formula; symmetry; lab value; functional; result
cesium potassium chromium bromide Cs2KCr2Br7; I4/mmm; -; r²SCAN+U+rVV10; "μ_0M_s 0.24 T; spin polarization ratio at the Fermi level 100 %"
SnHgAg2Se2S2; C2; -; r²SCAN+rVV10; "effective hole mass along a direction tilted 32° from the normal to the b–c plane 0.77 m0; effective hole mass parallel to b 0.93 m0; effective mass of holes at 32° to the c-axis 1.0 m0"
YSi3N5; P212121; -; r2SCAN meta-GGA; "electron effective mass for density of states calculations 4.5 m0; effective density of states at the conduction band edge at 300 K 2.4e+20 per cm³; splitting between the lowest and second-lowest conduction bands 0.00 eV; effective mass of holes 4.9 m0; valence band DOS mass 8.8 m0; N_v at 300 K 6.5e+20 per cm³"
nickel uranium sulfide NiUS3; Pnma; -; r2SCAN meta-GGA; "unsigned on-site spin magnetic moment (U, w/ SOC) 1.78 μB; net spin moment with SOC 1.88 μB per formula unit"
TiNbAs; Pnma; -; r2SCAN meta-GGA; "bare Drude plasma energy 3.10 eV; minimum Drude plasma frequency over polarization directions 2.75 eV; lowest plasmon frequency 20.28 eV; solar absorptance at zero transmittance 43 %; daylight transmission at 10 nm thickness 20 %; hyperbolic bandwidth 0.00 eV"
V3WRu2; P4/mmm; -; r2SCAN meta-GGA; "μ_W -0.06 μB; μ_Ru -0.10 μB"
millerite (NiS); R3m; density = 5.5 g/cm³ (millerite, specific gravity), bulk modulus = 111 GPa (single crystal, single-crystal X-ray diffraction to 34.7 GPa); r2SCAN meta-GGA; "modulus of rigidity 64.3 GPa; Young's modulus E 151 GPa; negative ratio of transverse to axial strain 0.18; crystal density 5.43 g/cc; modulus of hydrostatic compression 77.6 GPa; elastic anisotropy index Aᵁ 0.35"
Y-V-Sn compound YV6Sn4; R-3m; -; r2SCAN meta-GGA; calculated SOC-corrected band gap 0.00 eV